orthorhombic Zn4STe3 (Amm2, orthorhombic) / evGW0@r2SCAN / calculated smallest direct gap 1.690 eV
monoclinic ScGaN2 (C2/m, monoclinic) / DD-r2SCANH / calculated smallest direct gap 2.518 eV
tetragonal CuCd2GaSe4 (I-42m, tetragonal) / PBEsol+D3(BJ) (remark: doubtful: the gap is so narrow that the bands may be crossed or inverted) / calculated smallest direct gap 0.081 eV
orthorhombic MgZnO2 (Pmc21, orthorhombic) / HSE06 / calculated smallest direct gap 3.815 eV [experiment: MgZnO2 (alloy, P63mc): band gap 4.5 eV (film)]
rhombohedral Ba3Sc4O9 (R3, rhombohedral), with the lattice vectors of Ba3Y4O9 / GW (G0W0 from r2SCAN) / calculated smallest direct gap 5.227 eV
monoclinic RbBaBO3 (C2/m, monoclinic) / HSE06 / calculated smallest direct gap 4.955 eV
triclinic MgCdGe2P3As (P1, triclinic), +1.5% strain applied along the [010] axis / rVV10 / calculated smallest direct gap 0.930 eV
LiIrTe2 (P-3m1) / HSE06 / calculated smallest direct gap 1.043 eV
monoclinic SrBaO4 (C2, monoclinic), with the lattice vectors of SrCaO4 / HSE06 / calculated smallest direct gap 4.325 eV
Fr2RbH3 (I4/mmm) / r2SCAN+D3(BJ)-ATM / calculated smallest direct gap 2.508 eV
tetragonal Sr2GaNbO6 (I4/m, tetragonal) / DD-RSH-CAM / calculated smallest direct gap 6.139 eV [experiment: band gap 3.8 eV (powder, diffuse reflectance)]
triclinic AgAlCl3Br (P1, triclinic) / r2SCAN+D3(BJ)-ATM / calculated smallest direct gap 4.185 eV
orthorhombic SrPbHf2O6 (Imm2, orthorhombic), [001] axis strained by +2%, remaining dimensions unchanged / HSE06 / calculated smallest direct gap 4.862 eV
orthorhombic Cu2CdHfSe2Te2 (Fmm2, orthorhombic), (001) in-plane biaxial strain of +1%, no out-of-plane cell relaxation / HSE06 / calculated smallest direct gap 1.692 eV
tetragonal YOBr (P4/nmm, tetragonal) / HSE06 / calculated smallest direct gap 5.677 eV
rhombohedral MnZrO3 (R-3, rhombohedral) / HSE06 / calculated smallest direct gap 4.750 eV / highest spin moment of any atom 4.418 μB